Simulation summary

Task: estimate the PBE+D3(BJ) result for demicheleite-(Br) (BiSBr) (+2% equibiaxial strain in (010)).
Answer: a 8.318 Å, cell length b 4.014 Å, c-axis length 9.903 Å, density ρ 6.447 g/cm^3, mean nearest-neighbour distance 2.766 Å and shortest bond length from Bi to its first coordination sphere 2.629 Å
In the lab, BiSBr (Pnma) shows a = 8.155, b = 4.064, c = 9.86 Å (powder X-ray diffraction, on the paper's own axes). In the lab, unstrained BiSBr (Pnma) shows a density of 6.83 g/cm³ (298 K, X-ray).

Task: estimate the LDA result for HfSn2GeO8 in Cmm2 (uniaxial strain ε = +3% along [100]).
Answer: a 6.775 Å, cell length b 6.627 Å, c-axis length 6.151 Å, density ρ 7.414 g/cm^3, mean nearest-neighbour distance 1.973 Å and shortest bond length from Ge to its first coordination sphere 1.893 Å

Q: What does GGA-PBEsol give for wurtzite CdO in P63mc (-1% biaxial strain in the (0001) plane)?
A: The a is 3.601 Å, the c-axis length is 5.780 Å, the density ρ is 6.569 g/cm^3, the mean nearest-neighbour distance is 2.189 Å, the shortest bond length from Cd to its first coordination sphere is 2.189 Å and the maximum first-shell Cd–neighbour separation r_max is 2.205 Å.
When unstrained CdO (halite structure, Fm-3m) is measured, the density is 8.24 g/cm³ (calculated from X-ray cell).

Task: estimate the GGA-PBEsol result for GeSi3 in Cm (uniaxial strain ε = +0.75% along [100]).
Answer: a 20.34 Å, cell length b 3.883 Å, c-axis length 6.735 Å, density ρ 3.122 g/cm^3, mean nearest-neighbour distance 2.368 Å and shortest bond length from Si to its first coordination sphere 2.353 Å

Q: What does PBE+D3(BJ) give for HfSn3S7Se in Pm?
A: The a is 6.382 Å, the cell length b is 3.657 Å, the c-axis length is 11.72 Å, the density ρ is 5.086 g/cm^3, the mean nearest-neighbour distance is 2.569 Å and the cell angle beta (conventional cell) is 90.48 °.

Task: estimate the GGA-PBE result for PbSnSSe in Pmm2 (-0.75% biaxial strain in the (001) plane).
Answer: a 4.213 Å, cell length b 5.976 Å, c-axis length 4.429 Å, density ρ 6.506 g/cm^3, mean nearest-neighbour distance 2.874 Å and shortest bond length from S to its first coordination sphere 2.748 Å

Task: estimate the GGA-PBEsol result for TiNiSi2 in P4/mmm (+1.5% biaxial strain in the (001) plane).
Answer: a 3.832 Å, c-axis length 3.457 Å, density ρ 5.323 g/cm^3, mean nearest-neighbour distance 2.580 Å, shortest bond length from Ti to its first coordination sphere 2.580 Å and maximum first-shell Ti–neighbour separation r_max 2.709 Å

Task: estimate the GGA-PBE result for ilmenite NaSbO3 in R-3 (-1.2% equibiaxial strain in (0001)).
Answer: a 5.320 Å, c-axis length 16.37 Å, density ρ 4.786 g/cm^3, mean nearest-neighbour distance 2.070 Å, shortest bond length from Sb to its first coordination sphere 2.005 Å and maximum first-shell Sb–neighbour separation r_max 2.035 Å
As measured, unstrained NaSbO3 (E2_2 (ilmenite type), R-3) has a = 5.33, c = 15.98 Å. As measured, unstrained NaSbO3 (brizziite, R-3) has a density of 4.82 g/cm³ (specific gravity).

Task: estimate the PBE+U result for Eu3TiO5 in I4/mcm.
Answer: a 6.930 Å and c-axis length 11.54 Å

Task: estimate the GGA-PBEsol result for SrCd2P2 in P-3m1 (pressure: 6 GPa).
Answer: a 4.216 Å, c-axis length 6.940 Å, density ρ 5.820 g/cm^3, mean nearest-neighbour distance 2.648 Å and average Sr-site bond length (6 nearest neighbors) 2.978 Å
Measurements on SrCd2P2 (P-3m1) at ambient pressure find a = 4.338 Å (powder, Guinier X-ray diffraction).

Q: What does GGA-PBEsol give for B2 HfRu?
A: The a is 3.204 Å, the density ρ is 14.12 g/cm^3 and the mean nearest-neighbour distance is 2.774 Å.
Experiment gives it a = 3.225 Å (diffraction).

Q: What does GGA-PBEsol give for Ca2Pb3Sn3 in P-4m2?
A: The a is 4.793 Å, the c-axis length is 9.524 Å, the density ρ is 8.029 g/cm^3, the mean nearest-neighbour distance is 3.365 Å, the shortest bond length from Sn to its first coordination sphere is 3.355 Å and the maximum first-shell Sn–neighbour separation r_max is 3.401 Å.